We ran PBE on the (11-20) surface plane of ordered Ga0.5Al0.5P (R3m) (5.8 Å thick film) and found that its ionization energy is 5.58 eV.

When an ultrathin sheet of PbBr2 (Cmce) (4-layer stack) is calculated with r2SCAN, the E_vac − E_CBM is 4.17 eV.

When a (001)-oriented slab of Fe2CoO3 (roughly 13 Å in thickness, outermost Fe sites occupied by Mn) is calculated with PBEsol, the density of states within about 0.2 eV of the Fermi energy is 0.537 states/eV per atom, the spin polarization P close to the Fermi level is -73.40 % and the largest on-site spin moment is 4.204 Bohr magnetons.

We ran PBEsol on the (110) surface of Li4BaP2 (I41/amd) (4.9 Å film) and found that its ⟨d_NN⟩ is 2.452 angstrom, its separation of the film's two opposite outermost atomic planes is 3.369 angstrom and its minimum interatomic distance is 2.267 angstrom.

We ran LDA on a neutral Ge vacancy (site 1 of 5) in Si6Ge5Sn (P3m1) (36-atom cell) (remark: doubtful: the moment doesn't fit the electron count, so bands are partly filled on this k-mesh) and found that its net magnetic moment of the simulation cell (spin only) is 0.665 Bohr magnetons and its largest on-site spin moment is 0.047 Bohr magnetons.

We ran LDA on an ultrathin sheet of PbO (P4/nmm) (2-layer stack) and found that its calculated band gap is 1.92 eV. In experiments on bulk PbO (tetragonal alpha-PbO, P4/nmm), the band gap is 1.9 eV (optical measurement).

When InGa3Te2Se2 (P3m1) is calculated with r²SCAN+D3(BJ), the cell length a is 3.987 angstrom and the c is 16.66 angstrom.

When the O_i^× defect in Si-III (32-atom supercell, referenced to the pure elements) is calculated with SevenNet-0 (machine-learned potential), the formation energy E_f is -2.87 eV.

We ran r2SCAN on the (11-20) surface of TiP-type HfAs (P63/mmc) (7.5 Å film) and found that its calculated band gap is 0.00 eV.

When the (11-20) surface plane of Zr2CS MAX phase (P63/mmc) (6.8 Å thick film) is calculated with revPBE, the E_vac − E_F is 2.89 eV.

We ran LDA on the (001) surface plane of Co5Ni (P2/m) (12.0 Å thick film) and found that its E_vac − E_F is 5.16 eV.

We ran r2SCAN on Al2O3 (Pnnm) (remark: doubtful: it includes the strain energy of another functional's geometry) and found that its formation energy per atom is -3.23 eV atom⁻¹. In experiments on Al2O3 (α, R-3c), the formation enthalpy is -1669.8 kJ/mol (298 K).

We ran HSE06 on the (110) surface plane of MgTe (F-43m) (16.1 Å thick film) and found that its ionization energy is 6.38 eV.

When ordered FeSe0.5Te0.5 (P-6m2) is calculated with PBEsol, the density of states within about 0.2 eV of the Fermi energy is 1.002 states/eV per atom, the spin polarization P close to the Fermi level is -25.90 % and the largest on-site spin moment is 1.660 Bohr magnetons.

We ran PET-MAD-S 1.6+D3(BJ) (machine-learned potential) on the Va_Zn^× defect in Cd2HgZnS4 (P3m1) (32-atom supercell, referenced to the pure elements) and found that its formation energy E_f is 4.06 eV.

We ran rVV10 on an ultrathin sheet of HfSnSe2Te2 (P2/m) (2-layer stack) and found that its E_vac − E_F is 5.58 eV.

When the (001) surface plane of B1 PbS (17.7 Å thick film) is calculated with PW91 (remark: doubtful: it includes the strain energy of another functional's geometry), the surface energy σ is 0.19 J/m^2.

When the (11-20) surface plane of Al2NP (P3m1) (5.2 Å thick film) is calculated with PET-OMat-S (machine-learned potential), the surface energy σ is 0.68 J/m^2.

When LiGdSe2 (R-3m) is calculated with PBEsol, the largest on-site spin moment is 6.901 Bohr magnetons.

When the (11-20) surface plane of ZrTi2 (P-6m2) (7.0 Å thick film) is calculated with PBEsol, the density of states within about 0.2 eV of the Fermi energy is 1.859 states/eV per atom.

We ran PET-OMat-S+D3(BJ) (machine-learned potential) on the (100) surface of Sr2TiSnO6 (I4/m) (8.4 Å film) and found that its surface energy σ is 1.30 J/m^2.

We ran PBE on the O_i^× defect in ordered Sc0.5Ga0.5N (Cm) (referenced to the elemental phases, 32 atoms per supercell, biaxial ε_∥ = +1% in (11-20)) and found that its formation energy E_f is -0.45 eV.

We ran r2SCAN on ordered Al0.75In0.25Sb (P-43m) and found that its formation energy referenced to the F-43m phases of InSb and AlSb is 6.984 meV/atom.

When the (110) surface plane of chalcopyrite CuInSe2 (I-42d) (8.2 Å thick film) is calculated with PBEsol, the ionization energy is 5.05 eV. When CuInSe2 (I-42d) is measured, the ionisation energy is 5.65 eV (single crystal, (011) face, photoelectron spectroscopy).